Calculated properties

As measured, B2Ir3U (phase not stated) has a band gap of 0 eV (a metal, no gap). DFT (r2SCAN) gives B2Ir3U [P6/mmm] a calculated VBM–CBM gap of 0.00 eV.
Experimentally, YPO4 (I41/amd) has an optical gap of 8.55 eV (powder, 7 K, exciton peak in VUV luminescence excitation spectrum). hybrid DFT (HSE06) gives YPO4 [P6422] a calculated VBM–CBM gap of 7.26 eV.
hybrid DFT (HSE06) predicts that BiK5O5 [C2] has a calculated VBM–CBM gap of 2.48 eV.
HSE06+D3 predicts that PbZrO3 (lead(II) zirconate) [R-3] has a calculated VBM–CBM gap of 3.84 eV.
hybrid DFT (HSE06) gives CrF6Mg [R-3] a calculated VBM–CBM gap of 3.12 eV.
DFT (r2SCAN) predicts that Fe2CoB2 [Cmmm] has a calculated VBM–CBM gap of 0.00 eV.
DD-RSH-CAM predicts that Sc2(CN2)3 (scandium carbodiimide) [R-3c] has a calculated VBM–CBM gap of 5.94 eV.
hybrid DFT (HSE06) predicts that Sr3Ga3TaSi2O14 (strontium tantalum gallium silicate) [P321] has a calculated VBM–CBM gap of 5.82 eV.
r2SCAN+rVV10 predicts that CoLa6Tl2 [Amm2] has a calculated VBM–CBM gap of 0.00 eV.
r2SCAN0 predicts that Ga4O9Sr3 [Cmm2] has a calculated VBM–CBM gap of 5.39 eV.
hybrid DFT (HSE06) predicts that Cd2V2O7 [C2/m] has a calculated VBM–CBM gap of 3.96 eV.
Measurements on GeSe2 (amorphous, glass) find an optical gap of 2.24 eV (approximate). HSE06+D3 predicts that cristobalite-like germanium(IV) selenide [I-42d] has a calculated VBM–CBM gap of 2.18 eV.
r2SCAN+rVV10 predicts that HfTi3N [Pmn21] has a calculated VBM–CBM gap of 0.00 eV.
DD-r2SCANH with spin-orbit coupling predicts that InMg2N4P [Pmn21] has a calculated VBM–CBM gap of 3.95 eV.
r2SCANh gives Dy2Mo3O12 [P-421m] (remark: 4f levels left out) a calculated VBM–CBM gap of 4.87 eV.
DFT (r2SCAN) predicts that Ti4N5 [I4/m] has a calculated VBM–CBM gap of 0.00 eV.
r2SCAN+rVV10 predicts that AgRhY2 [P4/mmm] has a calculated VBM–CBM gap of 0.00 eV.
When BeO (wurtzite, P63mc) is measured, the band gap is 10.6 eV. hybrid DFT (HSE06) predicts that BeO [F-43m] has a calculated VBM–CBM gap of 8.68 eV.
r2SCAN+rVV10 gives BiGeTe3 [R-3] a calculated VBM–CBM gap of 0.63 eV.
hybrid DFT (HSE06) predicts that Ba4In2S5Te2 [P4/mbm] has a calculated VBM–CBM gap of 2.90 eV.
r2SCAN+rVV10 gives La3Te2S [P-3m1] a calculated VBM–CBM gap of 0.00 eV.
hybrid DFT (HSE06) gives As2Be2Mg [P-3m1] a calculated VBM–CBM gap of 0.96 eV.
TASK gives Ca4HfN4 [P-1] a calculated VBM–CBM gap of 2.73 eV.
DFT (r2SCAN) gives Fe7Ir [Im-3m] a calculated VBM–CBM gap of 0.00 eV.
hybrid DFT (HSE06) gives Ga8GeO14 [Pmc21] a calculated VBM–CBM gap of 3.39 eV.
hybrid DFT (HSE06) gives pyrite-type MgSe2 a calculated VBM–CBM gap of 2.67 eV.
r2SCAN+rVV10 gives InS3Sc [R3m] a calculated VBM–CBM gap of 1.86 eV.
DD-RSH-CAM with spin-orbit coupling predicts that H-lanthanum orthoborate has a calculated VBM–CBM gap of 8.00 eV.
hybrid DFT (HSE06) gives Ba3Mo2O9 [R-3c] a calculated VBM–CBM gap of 4.36 eV.
hybrid DFT (HSE06) gives Ca3Nd2Ge4 [P21/c] (remark: 4f levels left out) a calculated VBM–CBM gap of 0.34 eV.
hybrid DFT (HSE06) predicts that BO2ScSe [Cmc21] has a calculated VBM–CBM gap of 2.54 eV.
hybrid DFT (HSE06) gives AgAsIn2Te2 [I-4m2] a calculated VBM–CBM gap of 0.51 eV.